DFT results

Formula, Space group, Method, Result, experimental value
Mn3Sn, P63/mmc, DFT (LDA), isotropic shear modulus 60.9 GPa; isotropic Young's modulus 165 GPa; effective isotropic Poisson ratio 0.355; C11 306 GPa; C12 136 GPa; C13 116 GPa, "C13 18.1 GPa (hexagonal kagome, antiferromagnetic, single crystal, 300 K, resonant ultrasound spectroscopy)"
HgCl, I4/mmm, rVV10, cell volume per atom 27.8 Å³ per atom, volume 27.35 Å³/atom (diffraction)